First-principles data

Within r2SCAN, GaInN<sub>6</sub>Sc<sub>4</sub> (P2/m) is found to have a calculated smallest direct gap of 1.442 eV. Al<sub>3</sub>As<sub>2</sub>InSb<sub>2</sub> (R3m) was studied in HSE06, where its calculated band gap equals 1.1 eV. Within PBEsol, GaNbO<sub>4</sub> (F-43m) is found to have a volume of 25 Å³ per atom. Experiment gives GaNbO4 (C2) a volume of 12.59 Å³/atom (diffraction). HgN<sub>6</sub> (C2) (on the lattice of ZnN6) was studied in r2SCAN (remark: without LO-TO splitting), where its highest zone-center phonon frequency equals 2192 cm⁻¹. Ba<sub>2</sub>CrMgO<sub>6</sub> (Fm-3m) was studied in PBEsol, where its shear modulus (Hill average) equals 80.66 GPa, its Young's modulus (Hill average) equals 202.2 GPa, its Poisson's ratio (Hill average) equals 0.253, its longitudinal speed of sound in a polycrystal equals 6.346 km/s and its transverse speed of sound in a polycrystal equals 3.648 km/s. PtZnAg2 (P-6m2) was studied in SevenNet-0 (machine-learned potential), where its lowest optical phonon at the zone centre (negative if imaginary) equals 35.99 cm⁻¹. Within PBEsol, SeZn (P3m1) (+2% biaxial strain in the (0001) plane) (remark: without LO-TO splitting) is found to have a highest zone-center phonon frequency of 238 cm⁻¹. When unstrained SeZn (zincblende, F-43m) is measured, the highest zone-centre phonon is 207 cm⁻¹ (Raman scattering). Nb<sub>5</sub>TaV<sub>4</sub> (Amm2) was studied in PET-MAD-S 1.6 (machine-learned potential), where its volume equals 16 Å³ per atom. Within rVV10, CaPb3Te2Br4 (Pm) is found to have a volume of 35 Å³ per atom. CoGaIrSc (F-43m) was studied in BEEF-vdW, where its elastic constant C44 equals 91.67 GPa, its Poisson's ratio (Hill average) equals 0.295, its longitudinal speed of sound in a polycrystal equals 5.084 km/s, its transverse speed of sound in a polycrystal equals 2.742 km/s and its elastic Debye temperature equals 373.1 K. Within r2SCAN, S<sub>3</sub>SeSn<sub>2</sub>Zn<sub>2</sub> (Cm) is found to have a volume of 25 Å³ per atom. V2NbSb (Ama2) (on the lattice of Ti2NbSb) was studied in optB88-vdW, where its density of states within about 0.2 eV of the Fermi level equals 0.769 states/eV per atom.